Calculated properties

* cubic SnTiO3 (Pm-3m, no. 221): DFT-HSE06 computed band gap 2.0 eV; vs measured: SnTiO3 (R-3): band gap = 1.82 eV (powder, diffuse reflectance)
* rhombohedral In5PAs4 (R3m, no. 160): HSEsol computed band gap 0.4 eV
* ScAs (Fm-3m), on the lattice of ScSb: DFT-HSE06 computed band gap 0.0 eV
* monoclinic SiO2 (silica) (C2, no. 5): HSE06@PBE computed band gap 7.5 eV; vs measured: SiO2 (phase not stated): band gap = 9.0 eV (indirect)
* trigonal WMoS2Te2 (P3m1, no. 156): DFT-HSE06 computed band gap 0.8 eV
* CaGa2S4 (Cccm), +1.5% uniaxial strain along [100]: DFT-PBEsol (remark: doubtful: the k-points may have missed a band edge, or a crossing of bands) computed band gap 2.5 eV; vs measured: unstrained CaGa2S4 (orthorhombic, Fddd): band gap = 4.2 eV
* cubic GdNiSb: DFT-PBE computed band gap 0.3 eV
* monoclinic SnSiO4 (P2, no. 3), +1.6% biaxial strain in the (010) plane: DFT-PBEsol computed band gap 2.1 eV
* orthorhombic SnSi2Ge3 (C222, no. 21), -2% biaxial strain in the (001) plane: GLLB-SC computed band gap 0.4 eV
* orthorhombic RuIr2NbO8 (Cmm2, no. 35): DFT-PBE computed band gap 0.0 eV
* cubic perovskite potassium tin iodide (Pm-3m, no. 221), at 8 GPa: HSE03 computed band gap 0.0 eV
* trigonal Re2S3Te (P3m1, no. 156): DFT-PBEsol computed band gap 0.0 eV
* α-copper indium diselenide: PBE0 computed band gap 1.3 eV; vs measured: band gap = 1.0 eV
* tetragonal LaIrSi3 (I4mm, no. 107), -2.25% biaxial strain in the (110) plane: DFT-PBEsol computed band gap 0.0 eV; vs measured: unstrained LaIrSi3 (I4mm): band gap = 0 eV (a metal, no gap)
* monoclinic InGaO3 (C2/m), +0.8% biaxial strain in the (001) plane: DFT (LDA) computed band gap 1.4 eV; vs measured: unstrained InGaO3 (β-Ga2O3 type, C2/m): band gap = 3.3 eV (approximate)
* trigonal Al4Te2SeS (P3m1, no. 156), +0.8% biaxial strain in the (0001) plane: r2SCAN+D3(BJ) computed band gap 1.2 eV
* Ge2Ga2Te5 (P-3m1), -1.6% biaxial strain in the (0001) plane: DFT-PBEsol computed band gap 0.0 eV
* tetragonal InGaAl2N4 (P-42m, no. 111), at 7.5 GPa: GW (G0W0@PBEsol) computed band gap 3.0 eV
* cubic Cu2Se (copper(I) selenide) (Pn-3m, no. 224): r2SCAN+D3(BJ) computed band gap 1.9 eV; vs measured: Cu2Se (fluorite, Fm-3m): band gap = 1.2 eV (300 K, direct, uncertain)
* wurtzite AlN (P63mc): DFT-PBE computed band gap 4.3 eV; vs measured: band gap = 6.0 eV (wurtzite, 300 K)
* orthorhombic CrNbS4 (Cmmm, no. 65), spins ferromagnetic: DFT-PBE computed band gap 0.0 eV
* InAlP2 (P-4m2), -2% uniaxial strain along [001]: GW (G0W0@PBE) computed band gap 2.3 eV; vs measured: Al0.5In0.5P (alloy, F-43m): smallest direct gap = 2.61 eV (film, 6e+17 carriers per cm³, p-type cladding layer in laser structure, photoreflectance)
* NbW2C3 (P63/mmc): rSCAN computed band gap 0.0 eV
* orthorhombic CaZrSi2 (Amm2, no. 38): DFT-r2SCAN computed band gap 0.0 eV